Calculated properties

tetragonal V<sub>2</sub>ZnO<sub>4</sub>, +1% equibiaxial strain in (100)
functional: DFT-PBEsol
DOS near E<sub>F</sub> (about ±0.4 eV): 0.629 states/eV per atom
largest single-site spin moment (m<sub>max</sub>): 1.560 Bohr magnetons
E<sub>strain</sub>: 1.796 meV per atom
average in-plane stress (tensile positive): 3.013 GPa
expt.: unstrained V2ZnO4 (I41/amd): ordered moment = 0.65 μB (for V, 1.8 K, neutron powder diffraction)

Cs<sub>2</sub>Cd<sub>2</sub>AsBi in P4mm, tetragonal
functional: DFT (LDA)
DOS near E<sub>F</sub> (about ±0.2 eV): 0.073 states/eV per atom
modulus of rigidity (Hill average): 13.74 GPa
aggregate Young's modulus Y (VRH): 35.33 GPa
elastic tensor component C<sub>11</sub>: 58.04 GPa
elastic tensor component C<sub>12</sub>: 12.12 GPa
elastic tensor component C<sub>13</sub>: 17.40 GPa

Nb<sub>2</sub>HfSi<sub>2</sub>C<sub>5</sub> in R3m, rhombohedral, -4.5% equibiaxial strain in (0001)
functional: DFT-r2SCAN
lattice constant a: 3.141 Å
lattice parameter c: 42.88 Å
ρ: 6.536 g/cm3
avg. NN distance r<sub>NN</sub>: 1.946 Å
minimum first-shell coordination distance d<sub>min</sub> of C: 1.855 Å
longest C–neighbour distance in the first coordination sphere: 2.219 Å

AgRu<sub>8</sub> in I4/mmm, tetragonal, at the lattice parameters of Ni<sub>8</sub>Ag
functional: PBEsol+DMFT
largest screened d-shell local moment in the paramagnetic phase: 0.067 Bohr magnetons
maximum equal-time d-shell moment: 1.526 Bohr magnetons
quasi-particle mass in units of the bare band mass: 1.146

SiGe in P3m1, trigonal
functional: DFT-r2SCAN
m<sub>e</sub>*: 0.27 m_0

SnTa<sub>2</sub>S<sub>4</sub>Se<sub>2</sub> in P3m1, trigonal
functional: r2SCAN+D3(BJ)
ΔH<sub>f</sub>: -0.8 eV/atom

ZnGaMn<sub>4</sub> in Cmmm, orthorhombic
functional: SevenNet-l3i5 (machine-learned potential)
remark: without LO-TO splitting
highest phonon wavenumber at q = 0 (without LO–TO splitting): 281 cm^-1

Cs2SiF2Br2Cl2 in Fmmm
functional: DFT-PBEsol
volume per atom: 30 Å³/atom

Zn<sub>2</sub>MgCl<sub>6</sub> in C2/m, monoclinic, biaxially strained by -2.25% in the (001) plane, cell otherwise fixed
functional: r2SCAN+rVV10
E<sub>strain</sub>: 5.632 meV per atom
average in-plane stress (tensile positive): -1.996 GPa

HfNbS4 in P2/m
functional: MS-B86bl
remark: doubtful: it includes the strain energy of another functional's geometry
ΔH<sub>f</sub>: -1.2 eV/atom

TiMgO<sub>3</sub> in P4mm, tetragonal
functional: GW (G₀W₀@PBE)
computed electronic band gap: 4.5 eV
expt.: TiMgO3 (geikielite, R-3): band gap = 3.7 eV

AuSb<sub>3</sub>O<sub>6</sub> in P2/m, monoclinic
functional: DFT-PBEsol
minimum first-shell coordination distance d<sub>min</sub> of O: 1.996 Å
longest O–neighbour distance in the first coordination sphere: 2.371 Å

Zn<sub>2</sub>Be<sub>4</sub>Se<sub>5</sub>Te in P3m1, trigonal, +1% equibiaxial strain in (0001)
functional: DFT-HSE06
out-of-plane strain ε<sub>⊥</sub> for the (0001) orientation: -0.404 %

CdHg<sub>2</sub>La in Fm-3m, cubic
functional: DFT-PBEsol
volume per atom: 24 Å³/atom

NpOs2 in Fd-3m
functional: MACE-MPA-0 (machine-learned potential)
B<sub>0</sub>: 257 GPa

Zr<sub>5</sub>RuN<sub>5</sub> in C2/m, monoclinic, uniaxial strain ∥ [100]: +1.5%
functional: rMS-RPBEl
DOS near E<sub>F</sub> (about ±0.4 eV): 0.524 states/eV per atom

CoZrTaSi<sub>2</sub> in C2/m, monoclinic
functional: PET-OMat-S (machine-learned potential)
remark: without LO-TO splitting
highest phonon wavenumber at q = 0 (without LO–TO splitting): 445 cm^-1

C10H6F6N2O2 in P-1, at 6 GPa
functional: rVV10
remark: doubtful: the cell isn't fully relaxed
volume per atom: 8 Å³/atom
expt.: C10H6F6N2O2 (P-1) at ambient pressure: volume = 10.64 Å³/atom (294 K, diffraction)

W<sub>2</sub>VHfO<sub>10</sub> in Cm, monoclinic
functional: TM
DOS near E<sub>F</sub> (about ±0.4 eV): 0.128 states/eV per atom
spin polarisation near the Fermi level: 75.24 %
largest single-site spin moment (m<sub>max</sub>): 0.651 Bohr magnetons

MoGe<sub>2</sub> in P6<sub>2</sub>22, hexagonal, -1.5% equibiaxial strain in (0001)
functional: DFT-r2SCAN
out-of-plane strain ε<sub>⊥</sub> for the (0001) orientation: 0.983 %

Al<sub>5</sub>CoNbTi<sub>3</sub> in P4mm, tetragonal, uniaxial strain ∥ [001]: -3%
functional: r2SCAN+rVV10
computed electronic band gap: 0.0 eV

Ir5CoAl4 in P4/mmm, +0.5% biaxial strain in the (001) plane
functional: DFT-PBEsol
lattice constant a: 2.986 Å
lattice parameter c: 14.89 Å
ρ: 14.11 g/cm3
avg. NN distance r<sub>NN</sub>: 2.565 Å
minimum first-shell coordination distance d<sub>min</sub> of Al: 2.546 Å
longest Al–neighbour distance in the first coordination sphere: 3.025 Å

Zn<sub>2</sub>CdNi<sub>2</sub>Se<sub>5</sub> in I-4m2, tetragonal
functional: PET-OMat-S (machine-learned potential)
volume per atom: 23 Å³/atom

PbSrPBr in R3m, +1.5% uniaxial strain along [1-100], other dimensions held
functional: rev-vdW-DF2
m<sub>e</sub>*: 0.28 m_0

TlMgO<sub>6</sub>Cl in P312, trigonal
functional: DFT-PBEsol
remark: doubtful: two programs disagree under PBEsol
computed electronic band gap: 0.0 eV

B<sub>4</sub>PNSb<sub>2</sub> in Pmm2, orthorhombic
functional: DFT-PBEsol
computed electronic band gap: 0.0 eV

Ru<sub>2</sub>MnAs in P4/mmm, tetragonal, two-up, one-down spin sequence
functional: DFT-PBEsol
DOS near E<sub>F</sub> (about ±0.4 eV): 0.720 states/eV per atom
spin polarisation near the Fermi level: 9.18 %
largest single-site spin moment (m<sub>max</sub>): 3.221 Bohr magnetons

EuSe2 in P4/nmm
functional: HSEsol
computed electronic band gap: 0.0 eV

Ca<sub>4</sub>Sr<sub>2</sub>SeTe<sub>5</sub> in C2/m, monoclinic
functional: PET-OMat-S (machine-learned potential)
volume per atom: 33 Å³/atom

Y<sub>3</sub>Sb<sub>2</sub>Bi in P-3m1, trigonal
functional: DFT-r2SCAN
ΔH<sub>f</sub>: -1.3 eV/atom

MgBe3Te4 in P-43m
functional: DFT-r2SCAN
m<sub>e</sub>*: 0.42 m_0

Mg6GeO8 in Fm-3m, +1.6% biaxial strain in the (001) plane, other dimensions held
functional: DFT-HSE06
m<sub>e</sub>*: 0.36 m_0